With r2SCAN, we obtain for Br₂Mg (P3̄m1) a volume of 28.0 Å³ per atom.

With G0W0 and the Bethe-Salpeter equation, for the lowest exciton, which may be dark or indirect, we obtain for orthorhombic LaO₃Sc (Pnma) (single point on the r2SCAN geometry) a calculated optical gap of 6.53 eV. In the lab, LaO3Sc (Pnma) shows a band gap of 6.0 eV (onset of optical conductivity).

Calculations on Y-124 (Ba₂Cu₄O₈Y) with LDA yield a spin moment of Cu of 0.00 μB.

With HSE06+D3, we obtain for CdSe₄SnTl₂ (I4̄2m) a calculated band gap of 0.94 eV. Experimentally, it has a band gap of 1.39 eV (optical).